{"compound": "ScBN2", "space_group": "P-6m2", "system": "on the lattice of AlBN2", "method": "DFT (LDA)", "density of states within about 0.2 eV of the Fermi level [states/eV per atom]": 0.435, "mean Fermi velocity [10⁵ m/s]": 2.739}
{"compound": "HfWGa6", "space_group": "C2/m", "method": "SevenNet-l3i5 (machine-learned potential)", "volume [Å³/atom]": 16.2}
{"compound": "trigonal Se", "space_group": "P3221", "system": "at 1.5 GPa", "method": "HSE06@PBE", "theoretical smallest direct gap [eV]": 0.845, "experiment": "Se (P3221) at ambient pressure: smallest direct gap = 1.95 eV (at an unstated temperature)"}
{"compound": "As4S4TeSe", "space_group": "Imm2", "system": "-1.5% uniaxial strain along [100]", "method": "HSE06@PBE", "theoretical smallest direct gap [eV]": 2.238}
{"compound": "Sr3BPO3", "space_group": "P63/mmc", "system": "lattice fixed to that of Ba3BPO3", "method": "SevenNet-0 (machine-learned potential)", "elastic constant C44 [GPa]": 12.86, "Poisson's ratio (Hill average)": 0.284, "longitudinal speed of sound in a polycrystal [km/s]": 3.982, "transverse speed of sound in a polycrystal [km/s]": 2.188, "elastic Debye temperature [K]": 255.1}
{"compound": "In2O", "space_group": "Pn-3m", "method": "PBE+D3(BJ)", "density of states within about 0.2 eV of the Fermi level [states/eV per atom]": 0.552, "elastic constant C11 [GPa]": 62.69, "elastic constant C12 [GPa]": 42.04, "elastic constant C44 [GPa]": -20.17}
{"compound": "Al2GaInN4", "space_group": "P3m1", "system": "+2% equibiaxial strain in (0001)", "method": "WC", "theoretical band gap [eV]": 1.25}
{"compound": "Si3Ge2Sn", "space_group": "P3m1", "system": "-0.5% equibiaxial strain in (0001)", "method": "GFN1-xTB (tight binding)", "volume [Å³/atom]": 24.2}
{"compound": "SnCdO2", "space_group": "P4mm", "method": "rev-vdW-DF2", "remark": "doubtful: the cell is unstable against strain in DFT", "elastic constant C11 [GPa]": 40.18, "elastic constant C12 [GPa]": 56.28, "elastic constant C13 [GPa]": 13.13, "elastic constant C33 [GPa]": 25.96, "elastic constant C44 [GPa]": -18.70}
{"compound": "Zn3HgS2Se2", "space_group": "Amm2", "method": "DFT-PBEsol", "longest distance from Se to its first shell of neighbours [Å]": 2.590}
{"compound": "alpha-GaF3", "method": "optB88-vdW", "volume [Å³/atom]": 11.3, "experiment": "volume = 11.77 Å³/atom (293 K, diffraction)"}
{"compound": "Zn2HgCd2S5", "space_group": "Cm", "method": "PET-MAD-S 1.6 (machine-learned potential)", "formation energy [eV/atom]": -0.77}
{"compound": "HfPtS2Se2", "system": "sheet, +3.2% biaxial strain in its plane", "method": "DFT-PBEsol", "electron effective mass [m_e]": 0.40}
{"compound": "AuHO2", "system": "2D sheet", "method": "HSEsol", "theoretical band gap [eV]": 2.99}
{"compound": "CPH6F", "system": "2D sheet", "method": "DFT-PBEsol", "electron effective mass [m_e]": 0.88}
{"compound": "θ-Al2O3", "space_group": "C2/m", "system": "+1.6% biaxial strain in (001), no Poisson relaxation", "method": "DFT-PBE", "theoretical smallest direct gap [eV]": 4.382, "experiment": "unstrained Al2O3 (sapphire, R-3c): band gap = 8.86 eV (perpendicular orientation)"}
{"compound": "NbFePb2O6", "space_group": "Amm2", "method": "PET-OMat-S (machine-learned potential)", "volume [Å³/atom]": 13.7}
{"compound": "GaB4P5", "space_group": "Cm", "method": "GFN1-xTB (tight binding)", "volume [Å³/atom]": 13.8}
{"compound": "MnRhAsBi", "space_group": "P3m1", "method": "PET-OMat-S (machine-learned potential)", "remark": "without LO-TO splitting", "highest zone-center phonon [cm-1]": 228}
{"compound": "Zn3CaO4", "space_group": "R3m", "method": "SevenNet-l3i5 (machine-learned potential)", "volume [Å³/atom]": 13.6}
{"compound": "ordered Sc0.5In0.5N", "space_group": "P4/mmm", "method": "DFT-PBEsol", "lowest optical phonon at the zone centre (negative if imaginary) [cm⁻¹]": 151.6}
{"compound": "rhombohedral graphite (C)", "space_group": "R-3m", "system": "initial symmetry R-3m, configuration 2", "method": "optB86b-vdW", "volume [Å³/atom]": 8.7, "experiment": "volume = 8.74 Å³/atom (diffraction)"}
{"compound": "Ni2Co3Mn3N2", "space_group": "P-4m2", "method": "PET-OMat-S (machine-learned potential)", "elastic constant C44 [GPa]": 63.92}
{"compound": "K2SnCl6", "space_group": "P21/c", "method": "PET-OMAD-S (machine-learned potential)", "formation energy [eV/atom]": -1.52, "experiment": "K2SnCl6 (Fm-3m): formation enthalpy = -1518 kJ/mol (single crystal, 298 K)"}